DFT results

| Compound | Space group | Case | Theory | Remark | Result | experimental value |
|---|---|---|---|---|---|---|
| Cu₃Ni₂ | C2/m | - | r2SCAN meta-GGA | - | shortest distance from Cu to its first shell of neighbours 2.481 Å; longest distance from Cu to its first shell of neighbours 2.516 Å | - |
| GdNi | Cmcm | - | DFT (PBE) | - | density of states within about 0.2 eV of the Fermi level 0.797 states/eV per atom; mean Fermi velocity 3.698 10⁵ m/s; spin polarisation near the Fermi level -1.48 %; largest spin moment on one atom 6.852 μB | - |
| GaAlSc₂O₆ | Cm | (010) plane strained biaxially by -2.4% | optB88-vdW | doubtful | hole mass (harmonic mean over directions) 1.700 m_e | - |
| Ti₂SnPbO₆ | P4/mmm | - | MACE-MPA-0 (machine-learned potential) | - | bulk modulus 181 GPa | - |
| CsO₃Cl | Pnma | (001) plane strained biaxially by +2.4% | r2SCAN meta-GGA | - | longest distance from Cs to its first shell of neighbours 3.397 Å | - |
| NiMnP₂S₆ | - | sheet, ε_xx = +2%, other strain components zero, x ∥ shortest lattice vector | DFT (PBE) | - | calculated band gap 0.20 eV | - |
| MnFe2Co | R-3m | -2% uniaxial strain along [11-20] | DFT (PBE) | doubtful | lattice constant c 24.52 Å; density 8.612 g/cm³; mean distance to the nearest neighbour 2.444 Å; shortest distance from Co to its first shell of neighbours 2.444 Å; longest distance from Co to its first shell of neighbours 2.505 Å; mean transverse strain 0.543 % | - |
| PtCoFe₂ | Pmm2 | (001) plane strained biaxially by +1.6% | DFT (PBE) | - | magnetic moment 1.98 μB/atom | - |
| GeAs₂STe₃ | - | sheet | HSE06@PBE | doubtful: the step to a band edge, which was taken from another method's bands, may not hold here | ionization potential 4.81 eV | - |
| Sr2NiReO6 | Fm-3m | - | DFT (PBEsol) | doubtful | volume 12.0 Å³/atom | Sr2NiReO6 (I4/m): volume = 12.17 Å³/atom (diffraction) |
| GeTe (germanium(II) telluride) | - | sheet | DFT (PBEsol) | - | electron affinity 3.46 eV | - |
| IrCo2NiAl4 | Pmm2 | - | DFT (PBEsol) | - | lattice constant a 2.893 Å; lattice constant b 4.085 Å; lattice constant c 8.140 Å; density 8.228 g/cm³; mean distance to the nearest neighbour 2.459 Å | - |